First-principles data

compound & space group & case & theory & remark & result & expt. \\
\hline
Cu2ZnCdGa2S6 & P1 & - & r²SCAN+D3(BJ) & - & volume 19.5 Å³/atom & - \\
Au2CuIn & Pmmn & - & DFT (r2SCAN) & - & lattice parameter a 4.575 Å; b 5.793 Å; c-axis lattice parameter 5.149 Å; mass density 13.93 g cm⁻³; average nearest-neighbor distance 2.781 Å; shortest Au–X distance (X any atom) 2.761 Å & - \\
Tl$_{5}$CrMg$_{2}$B$_{2}$ & P4/mbm, no. 127 & - & DFT-PBE & - & net spin moment 0.41 μB per atom & - \\
AlBrF & P$\bar{1}$, no. 2 & - & evGW0@PBEsol & - & computed E$_{g}$ (direct) 5.522 eV & - \\
NpPd2Si2 & I4/mmm & +3.6% biaxial strain in the (110) plane & hybrid DFT (HSE06) & not the ground state; doubtful: the result may have an error that comes from the set-up or the analysis & maximum atom-resolved spin moment 3.769 μB & - \\
Al$_{5}$Ni$_{4}$Ti & P4/mmm, no. 123 & biaxially strained by -2% in the (001) plane & HSE12 & - & mean density of states in a window of roughly ±0.2 eV centred on E$_{F}$ 0.253 states/eV per atom & - \\
Sn$_{2}$In$_{3}$Co$_{4}$Sb & P3m1, no. 156 & - & PET-OMat-S (machine-learned potential) & without LO-TO splitting & highest phonon wavenumber at q = 0 (without LO–TO splitting) 214 cm⁻¹ & - \\
Rh$_{2}$V$_{5}$Ta & P$\bar{4}$m2, no. 115 & biaxially strained by -2% in the (001) plane & DFT (r2SCAN) & - & computed bandgap energy 0.00 eV & - \\
Mo$_{2}$ZrSiC$_{4}$ & P3m1, no. 156 & biaxially strained by +1% in the (11$\bar{2}$0) plane & DFT (r2SCAN) & - & mean density of states in a window of roughly ±0.2 eV centred on E$_{F}$ 0.322 states/eV per atom; strain energy 2.274 meV atom⁻¹; average in-plane stress (σ$_{xx}$ + σ$_{yy}$)/2 (tensile > 0) 2.718 GPa & - \\
Ca$_{4}$TeSF$_{4}$ & Cmmm, no. 65 & +2.4% [010] uniaxial strain & hybrid DFT (HSE06) & - & computed E$_{g}$ (direct) 3.571 eV; median optical transition energy E$_{med}$ 6.745 eV & - \\
La$_{8}$Sb$_{3}$As$_{2}$S$_{3}$ & C2/m, no. 12 & -1% [001] uniaxial strain & PET-OMat-S (machine-learned potential) & - & volume 30.1 Å³/atom & - \\
Co$_{8}$Fe$_{2}$WV & P$\bar{4}$m2, no. 115 & - & DFT-PBEsol & doubtful & mass density 10.16 g cm⁻³; average nearest-neighbor distance 2.398 Å; lattice parameter a 4.557 Å; c-axis lattice parameter 12.88 Å; mean bond length between the V site and its 16 nearest neighbours 2.698 Å & - \\
Al6AsN5 & P31m & - & TASK & - & average electron effective mass 0.30 m₀ & - \\
K$_{3}$TeF & Pm$\bar{3}$m, no. 221 & - & DFT (r2SCAN) & - & average electron effective mass 0.29 m₀ & - \\
Mg3Cu3As4 & P-43m & - & r²SCAN+D3(BJ) & - & computed bandgap energy 0.00 eV & - \\
FeWSc & Imma, no. 74 & - & DFT-PBEsol & doubtful & c-axis lattice parameter 6.936 Å & - \\
SiF$_{4}$ & I$\bar{4}$3m, no. 217 & - & HSE06+D3 & doubtful: two programs disagree under rVV10 & lattice parameter a 5.424 Å & a = 5.41 Å (body-centred cubic, X-ray powder diffraction) \\
Fe$_{3}$YPb$_{2}$O$_{8}$ & P4/mmm, no. 123 & - & DFT-PBEsol & - & net spin moment 0.75 μB per atom & - \\
Sc2Cu9Ga & P4/mmm & on the lattice of Sc2Co9Ga & DFT (r2SCAN) & - & average nearest-neighbor distance 2.554 Å; mean bond length between the Cu site and its 12 nearest neighbours 2.598 Å & - \\
AlMn & Pm$\bar{3}$m, no. 221 & biaxially strained by +1% in the (110) plane & DFT-PBEsol & - & volume 12.5 Å³/atom & - \\
AlVIr$_{2}$ & Fm$\bar{3}$m, no. 225 & - & vdW-DF-cx & - & mean density of states in a window of roughly ±0.2 eV centred on E$_{F}$ 1.247 states/eV per atom; average v$_{F}$ 1.782 10⁵ m/s; spin polarization ratio near the Fermi energy 64.81 %; maximum atom-resolved spin moment 1.292 μB & - \\
SnPd & P6/mmm, no. 191 & - & DFT (LDA) & - & volume 19.9 Å³/atom & SnPd (Pnma): volume 18.74 Å³/atom (diffraction) \\
PbHf$_{3}$O & Cmcm, no. 63 & -3% biaxial (010) strain at constant perpendicular cell length & DFT-PBEsol & - & mean density of states in a window of roughly ±0.2 eV centred on E$_{F}$ 0.494 states/eV per atom; average in-plane stress (σ$_{xx}$ + σ$_{yy}$)/2 (tensile > 0) -10.58 GPa & - \\
AgCrZr$_{2}$ & P4/mmm, no. 123 & - & LAK & - & mean density of states in a window of roughly ±0.2 eV centred on E$_{F}$ 0.920 states/eV per atom; average v$_{F}$ 3.155 10⁵ m/s & - \\